DFT results

* Au2SiSb (R-3m): r2SCAN meta-GGA density of states within about 0.2 eV of the Fermi level 0.384 states/eV per atom, mean Fermi velocity 11.10 10⁵ m/s, Drude plasma energy (mean over directions) 8.613 eV, Drude plasma energy (in the basal plane) 8.898 eV, Drude plasma energy (along c) 8.013 eV, resistivity times mean free path, ρλ (mean over directions) 8.473 10⁻¹⁶ Ω m²
* Mg3TiIr4 (P4/mmm): DFT-LDA density of states within about 0.2 eV of the Fermi level 0.411 states/eV per atom
* Li2ZnSnS3Se (P1): PET-MAD-S 1.6 (machine-learned potential) formation energy -1.06 eV/atom
* L12 Ni3Fe (Pm-3m): PBEsol+SOC magnetic moment 1.17 μB/atom [lab value: saturation moment per atom = 1.22 μB (single crystal, 300 K, atomically ordered, volume magnetization)]
* InHgBi2As2 (Pm), on the lattice of CdHgBi2As2: GGA-PBEsol lowest optical phonon at the zone centre (negative if imaginary) 36.17 cm⁻¹
* Al4P3Sb (R3m), under uniaxial strain of +2.4% in the [0001] direction: r2SCAN meta-GGA lowest optical phonon at the zone centre (negative if imaginary) 60.95 cm⁻¹, mean lattice thermal conductivity at 300 K 33.76 W/(m K), lattice thermal conductivity across the c axis at 300 K 43.51 W/(m K), mean lattice thermal conductivity at 300 K with a single isotope of each element 34.12 W/(m K)
* BaRhCoP2 (I-4m2): GGA-PBEsol elastic constant C33 130.7 GPa, elastic constant C44 49.45 GPa, Poisson's ratio (Hill average) 0.261, longitudinal speed of sound in a polycrystal 5.052 km/s, transverse speed of sound in a polycrystal 2.873 km/s, elastic Debye temperature 361.9 K
* Co4MnNi3B4 (Amm2): SevenNet-0 (machine-learned potential) shear modulus (Hill average) 85.48 GPa, Young's modulus (Hill average) 227.8 GPa, highest zone-centre vibration of the computed cell 549.1 cm⁻¹, energy of mixing from CoNiB and CoMnB in the Fmmm structure 13.26 meV/atom, Poisson's ratio (Hill average) 0.332, longitudinal speed of sound in a polycrystal 6.531 km/s
* YSc2AlO6 (R3): r2SCAN meta-GGA hole mass (harmonic mean over directions) 1.594 m_e, highest zone-centre vibration of the computed cell 666.4 cm⁻¹, energy of mixing from YSc3O6 and YAl3O6 in the R-3 structure 14.35 meV/atom
* Pd4Au (C2/m): r2SCAN meta-GGA density of states within about 0.2 eV of the Fermi level 1.641 states/eV per atom
* CdHg2ZnS4 (Cm): HSE06 hybrid DFT (remark: without LO-TO splitting) highest zone-center phonon 310 cm-1
* Au2AgIn2Sn (P-4m2), -2.25% equibiaxial strain in (001): r2SCAN+SOC calculated band gap 0.00 eV
* Ga2TeS4 (C2/m): rev-vdW-DF2 formation energy -0.56 eV/atom
* MgPt5 (Cmmm), under uniaxial strain of -0.75% in the [100] direction: r2SCAN+SOC density of states within about 0.2 eV of the Fermi level 0.771 states/eV per atom
* SrCaCd2 (Amm2): BEEF-vdW volume 34.3 Å³/atom
* Ga2TeSe2 (Cm): DFT-LDA volume 25.4 Å³/atom [lab value: Ga2TeSe2 (I41md): volume = 28.26 Å³/atom (diffraction)]
* HfVSi2O7 (C2): BEEF-vdW largest spin moment on one atom 2.644 μB
* MgCd3Hg2S6 (P3m1), under uniaxial strain of -0.8% in the [11-20] direction: HSE06 hybrid DFT mean transverse strain 0.278 %
* orthorhombic tridymite (SiO2) (C222_1), under uniaxial strain of -1% in the [001] direction: rMGGAC calculated smallest direct gap 6.757 eV [lab value: unstrained SiO2 (P42/mnm): optical gap = 8.75 eV (single crystal, 290 K, optical absorption threshold)]
* HfPt2Si2 (I4/mmm), on the lattice of HfNi2Si2: r2SCAN meta-GGA lowest optical phonon at the zone centre (negative if imaginary) -67.10 cm⁻¹
* MnNiTe4 (P2/m): rVV10 magnetic moment 0.43 μB/atom
* Mg5Zn (P-6m2): DFT-LDA volume 19.9 Å³/atom
* NbPt (Amm2), -0.5% uniaxial strain along [001]: GGA-PBEsol volume 16.1 Å³/atom
* Pt3STe4Se (R3): rVV10 elastic constant C33 46.95 GPa, elastic constant C44 24.67 GPa, highest zone-centre vibration of the computed cell 226.6 cm⁻¹, energy of mixing from Pt3SSe5 and Pt3STe5 in the R3 structure 5.185 meV/atom, Poisson's ratio (Hill average) 0.276
* Y2ZrScP2 (Immm): r2SCAN meta-GGA density of states within about 0.2 eV of the Fermi level 1.054 states/eV per atom
* Zr2VN3 (Immm): HSE06 hybrid DFT formation energy -1.70 eV/atom
* MgPbF6 (R-3): GGA-PBEsol calculated band gap 1.91 eV
* Cd2Sn2P3Sb (C2): HSE06 hybrid DFT calculated smallest direct gap 0.767 eV
* W4Pt (R-3m), cell parameters taken from V4Pt: GGA-PBEsol resistivity from phonons at 300 K (in the basal plane) 25.41 μΩ cm, resistivity from phonons at 300 K (along c) 15.58 μΩ cm, electron-phonon coupling constant λ 0.704, electrons' mean free path at 300 K 4.260 nm
* InGa3As2Sb2 (R3m): r2SCAN meta-GGA volume 27.3 Å³/atom
* thortveitite-type In2Ge2O7 (C2/m): DFT-LDA formation energy -1.90 eV/atom
* BeZn3S4 (P-43m): r2SCAN+D3(BJ) volume 17.9 Å³/atom